compound, symmetry, measured, functional, result
triclinic AlCuIBr3, P1, -, HSE06, computed band gap 4.07 eV
rhombohedral Sr3Na6P4S16, R3m, -, r²SCAN, field gradient Vzz (Na) -0.81 ×10²¹ V/m²; field gradient's asymmetry (Na) 0.53; quadrupole coupling size (Na) 2.03 MHz; highest NQR line (Na) 1.06 MHz; field gradient Vzz (Sr) -5.56 ×10²¹ V/m²; field gradient's asymmetry (Sr) 0.71
monoclinic YLa2Ba3Te6, C2/m, -, r²SCAN+rVV10, computed band gap with spin-orbit coupling 0.00 eV
orthorhombic Fe5O4F8, Cmmm, -, r²SCAN+U, mean Bader basin volume (Fe) 7.4 Å³; mean Bader basin volume (O) 12.5 Å³; mean Bader basin volume (F) 13.2 Å³
orthorhombic MoTi, Pmmn, -, r²SCAN, permittivity at 633 nm (ε1) -2.5; permittivity at 633 nm (ε2) 27
ZnIn2S4, P-42m, "ZnIn2S4 (R3m): refractive index 2.5 (single crystal, at 480 nm, interference fringes at 10 micrometre wavelength); ZnIn2S4 (layered): electronic permittivity 6 (in the basal plane, 300 K, infrared)", r²SCAN shifted to the HSE06 gap, refractive index at long wavelengths 2.34; electronic permittivity 5.49; refractive index at 589 nm 2.49; birefringence at long wavelengths 0.030; birefringence at 589 nm 0.036; onset of direct absorption at 1 per μm 2.57 eV
tetragonal IrNi3Sc2Ge4, P-4m2, -, r²SCAN, volume 15.2 Å³ per atom
orthorhombic NbCuFr2S4, Fddd, -, r²SCAN+rVV10, energy above hull 0.0 meV/atom; density 4.90 g/cm³; formation energy with spin-orbit coupling -1.264 eV/atom
tetragonal SnMnAg2S4, I-4, -, r²SCAN, elastic constant (C11) 69.3 GPa; elastic constant (C12) 52.8 GPa; elastic constant (C13) 51.6 GPa; elastic constant (C33) 67.2 GPa; elastic constant (C44) 19.0 GPa; elastic constant (C66) 22.6 GPa
tetragonal In8Ag4Sr, I4/mmm, -, r²SCAN, "electrons per atom (filled shells, Ag 4d) 9.8; band centre from the Fermi level (filled shells, Ag 4d) -5.43 eV; electrons per atom (filled shells, In 5s) 1.2; band centre from the Fermi level (filled shells, In 5s) -5.46 eV; electrons per atom (filled shells, In 5p) 2.2; band centre from the Fermi level (filled shells, In 5p) -3.45 eV"
tetragonal AlFeW, I4mm, -, r²SCAN, absorption of a small sphere in water (400 to 700 nm) 8.8 μm²/μm³; absorption of a small sphere in water (700 to 1350 nm) 4.2 μm²/μm³
orthorhombic NiSbSe, Pmn21, -, r²SCAN, "electrons per atom (filled shells, Ni 3d) 8.8; band centre from the Fermi level (filled shells, Ni 3d) -2.46 eV; electrons per atom (filled shells, Sb 5s) 1.8; band centre from the Fermi level (filled shells, Sb 5s) -9.62 eV; electrons per atom (filled shells, Sb 5p) 3.1; band centre from the Fermi level (filled shells, Sb 5p) -3.88 eV"
triclinic C8H8BiCl3N4, P-1, -, r²SCAN+rVV10, shear modulus 6.1 GPa; Young's modulus 16.1 GPa; Poisson ratio 0.33; density 2.56 g/cm³; hydrostatic bulk modulus 14.2 GPa; universal anisotropy index 3.4
TaW4Ge2Si8, I4/mmm, -, r²SCAN, mean Bader charge (Ta) 0.97 e; mean Bader charge (W) 0.14 e; mean Bader charge (Ge) -0.46 e; mean Bader charge (Si) -0.08 e
orthorhombic FeLa4Sb2S10, Pbcm, -, r²SCAN, energy above hull 0.0 meV/atom; cohesive energy 4.88 eV/atom; density 5.04 g/cm³; formation energy with spin-orbit coupling -1.641 eV/atom
Bi2Se2S, Pnma, -, r²SCAN+rVV10, hole mass (along b) 0.87 m_e; hole mass (along c) 0.88 m_e; hole mass (along a) 1.8 m_e
monoclinic Al3Ta2Sc4C3, C2/c, -, r²SCAN, plasma frequency 2.94 eV; rms Fermi velocity 3.37 ×10⁵ m/s; resistivity times mean free path 20.2 ×10⁻¹⁶ Ω m²; lowest plasma frequency 1.51 eV; highest plasma frequency 3.54 eV; resistivity times mean free path along best axis 14.2 ×10⁻¹⁶ Ω m²
full-Heusler CrRu2Si, -, -, r²SCAN, mean Bader charge (Ru) -0.72 e; mean Bader charge (Cr) 0.97 e; mean Bader charge (Si) 0.46 e
rhombohedral Na3VO4·3H2O, R3, -, r²SCAN, mean Bader charge (Na) 0.89 e; mean Bader charge (V) 2.24 e; mean Bader charge (O) -1.23 e; mean Bader charge (H) 0.62 e
tetragonal Pt4Pd8La, I4/mmm, -, r²SCAN, plasma frequency 3.83 eV; rms Fermi velocity 3.09 ×10⁵ m/s; resistivity times mean free path 11.7 ×10⁻¹⁶ Ω m²; lowest plasma frequency 3.29 eV; highest plasma frequency 4.73 eV; resistivity times mean free path along best axis 7.86 ×10⁻¹⁶ Ω m²
tetragonal Ag2PtSc3, P4/mmm, -, r²SCAN, states at the Fermi level per eV per atom of its element (Sc 3d) 0.79; states at the Fermi level per eV per atom of its element (Pt 5d) 0.21; states at the Fermi level per eV per atom of its element (Ag 4d) 0.072
triclinic C29H29NO8S2, P1, -, r²SCAN+rVV10 shifted to the HSE06 gap, refractive index at long wavelengths 1.70; electronic permittivity 2.88; refractive index at 589 nm 1.73; birefringence at long wavelengths 0.145; birefringence at 589 nm 0.165; Abbe number 29
orthorhombic CoNi3Ba4S8, Amm2, -, HSE06, computed band gap 1.01 eV
K3Zn(NO3)Cl4, Pnma, -, r²SCAN, field gradient Vzz (Zn) 0.98 ×10²¹ V/m²; field gradient's asymmetry (Zn) 0.09; quadrupole coupling size (Zn) 2.90 MHz; highest NQR line (Zn) 0.869 MHz; field gradient Vzz (N) -0.12 ×10²¹ V/m²; field gradient's asymmetry (N) 0.17